Calculated properties

Crystal, Space group, System, measured, Method, Remark, Result
AgCoP, No. 129, -, -, HSE06 hybrid DFT, -, lowest q = 0 optical phonon frequency ν_opt (minus sign if imaginary) 70.17 cm⁻¹
boron monophosphide, No. 194, at 2 GPa, BP (F-43m) at ambient pressure: volume 11.68 Å³/atom (diffraction), mBEEF, -, V/N 9.8 A^3/atom
η-AuSn4, No. 68, -1.5% uniaxial strain along [100], -, MVS, -, electronic DOS in a window of about ±0.2 eV centered on the Fermi energy 0.368 states/eV per atom
In3Al3P5N, No. 156, -, -, GGA-PBEsol, -, heat of formation -0.33 eV per atom
TiPt2S3Se3, No. 8, -, -, HSE06+D3(BJ), doubtful, CBM effective mass 0.60 m_0
Ag2HgGeS2Te2, Fmm2, -, -, HSE06 hybrid DFT, doubtful, calculated energy gap 0.47 eV
In2AlN3, No. 186, -, -, PET-MAD-S 1.6+D3(BJ) (machine-learned potential), -, V/N 13.6 A^3/atom
Cs2Pd2PtSe4, No. 69, -1.5% biaxial strain in the (010) plane, -, r²SCAN+D3(BJ), -, V/N 27.9 A^3/atom
CdInSbSe, R3m, -, -, r2SCAN meta-GGA, doubtful: two programs disagree under PBEsol, "Tr(κL)/3 at 300 K 5.956 W m-1 K-1; lattice thermal conductivity κ⊥ (normal to c) at 300 K 5.753 W m-1 K-1; lattice contribution to the c-axis thermal conductivity at 300 K 6.362 W m-1 K-1; mean phonon thermal conductivity κph at 300 K, excluding phonon-isotope scattering 6.015 W m-1 K-1"
CaScCu2Si2, No. 164, -, -, vdW-DF3-opt2, -, heat of formation -0.57 eV per atom
BaRhIrAl2, No. 119, -, -, GGA-PBEsol, -, bulk modulus 75 GPa
RuCu, No. 129, -, -, optB86b-vdW, -, heat of formation 0.16 eV per atom
VRuCo2, P4/mmm, -, -, BEEF-vdW, -, lowest q = 0 optical phonon frequency ν_opt (minus sign if imaginary) 171.8 cm⁻¹
ZnN6, No. 14, +1.5% biaxial strain in the (100) plane, -, rVV10, -, ΔE vs. the undeformed cell 0.721 meV per atom; mean in-plane stress (negative in compression) 0.474 GPa
Sn3GeO8, No. 115, at 10 GPa, -, r2SCAN meta-GGA, -, relative volume change -5.144 %
Rb2NaInI3Cl, No. 6, -, -, PET-MAD-S 1.6 (machine-learned potential), -, heat of formation -1.53 eV per atom
Tl3InP2Sb2, No. 5, -, -, HSE06 hybrid DFT, -, heat of formation 0.04 eV per atom
Cd2MgHg2ZnS6, No. 8, -3% biaxial strain in the (001) plane, -, DD-RSH-CAM, -, calculated energy gap 2.27 eV
ZB indium monophosphide, -, +2.4% shear strain between [110] and [001], "unstrained InP (sphalerite, F-43m): band gap 1.35 eV (at Γ)", PBE0-1/3, -, calculated energy gap 2.44 eV
YGa, Cmcm, -, "formation enthalpy -140 kJ/mol (powder, high-temperature direct synthesis calorimetry)", optB88-vdW, doubtful: it includes the strain energy of another functional's geometry, heat of formation -0.69 eV per atom
In4Au4BiSb3, P-43m, -, -, r2SCAN meta-GGA, -, V/N 25.5 A^3/atom
SbGaSe2Te, Cm, -, -, HSE12, -, calculated minimum direct band gap 0.881 eV
Ge3C, P-4m2, -, -, r2SCAN meta-GGA, -, theoretical density 5.630 g/cm³; mean nearest-neighbor separation 2.168 Å; a-axis lattice constant 3.605 Å; cell parameter along the c axis 5.217 Å; mean distance d_avg of the 4 nearest atoms from the C site 2.103 Å
NbV3Ni2, Fmm2, on the lattice of Ta3NbNi2, -, HSE06 hybrid DFT, -, lowest q = 0 optical phonon frequency ν_opt (minus sign if imaginary) 74.65 cm⁻¹